Ca4CuAuN2 (Amm2) / r2SCAN / mean net atomic charge of Ca from Bader analysis 1.39 e / mean net atomic charge of Cu from Bader analysis -0.57 e / mean net atomic charge of Au from Bader analysis -1.04 e / mean net atomic charge of N from Bader analysis -1.98 e
La₂MgIrO₆ (P2₁/c, #14) / r2SCAN / opposite-spin valence band edge below the VBM 0.14 eV / spin splitting between the conduction band edges 2.67 eV
Mn₂VBr₆ (C2/m, #12) / r2SCAN+U+rVV10 / effective mass of electrons 2.00 m0
AuCr2Te4 (Fd-3m) / r2SCAN+rVV10 / d ln μ/d ln V of the magnetic moment μ 0.68 / bulk modulus −V(∂P/∂V) 66.6 GPa
K₂IrCl₅·H₂O (Pnma, #62) / HSE06 / computed band gap 3.4 eV
SrDyF₅ (C2/c, #15) / r2SCAN shifted to the HSE06 gap / RI (long-wavelength limit) 1.52 / electronic dielectric constant 2.32 / real refractive index (589 nm) 1.53 / long-wavelength birefringence 0.020 / birefringence at 589 nm 0.021 / νd 110
MnPt5Si (P4/mmm) / r2SCAN / interband imaginary permittivity ε″ at 0.5 eV 46 / interband imaginary permittivity ε″ at 0.75 eV 29 / interband imaginary permittivity ε″ at 1 eV 24 / interband imaginary permittivity ε″ at 1.25 eV 23 / interband imaginary permittivity ε″ at 1.5 eV 24 / interband imaginary permittivity ε″ at 2 eV 29
C₁₀H₁₄O₃S₂ (P2₁, #4) / r2SCAN+rVV10 / electron effective mass at 6° from the normal to the bc plane 3.2 m0 / b-axis electron effective mass 9.5 m0 / electron effective mass me* at 6° from c 11 m0
ScMg₂ZrAg₂Au₂ (P4̄m2, #115) / r2SCAN / elastic stiffness C11 164 GPa / elastic stiffness C12 53.9 GPa / elastic stiffness C13 89.3 GPa / elastic stiffness C33 130 GPa / elastic stiffness C44 48.6 GPa / elastic stiffness C66 18.1 GPa
Sr2LaBiO6 (R-3) / HSE06 / computed direct band gap 4.05 eV / computed electronic band gap Eg with SOC included 3.78 eV / computed lowest direct bandgap including spin-orbit interaction 4.09 eV
YScRhZn (F4̄3m, #216) / r2SCAN / colour parameter L* 67 / color coordinate a* 4 / colour coordinate b* -3 / CIELAB chroma C* 5
Cs2KGdBr6 (Fm-3m) / r2SCAN+rVV10 / saturation magnetisation μ_0M_s 0.20 T
CaGe₃Br₈ (R3̄m, #166) / r2SCAN+rVV10 / effective mass of electrons 0.49 m0
lanthanum monosilicide (LaSi) (Cmcm, #63) / r2SCAN / atomic volume 26 Å³/atom [observed: LaSi (Pnma): volume 25.16 Å³/atom (diffraction)]
ZrRhIn (P6̄2m, #189) / r2SCAN / bulk modulus B0 134 GPa
K₂Na₄Fe₂O₅ (P4₂/mnm, #136) / r2SCAN / site-averaged Fe spin moment (incl. induced contributions) 3.89 Bohr magnetons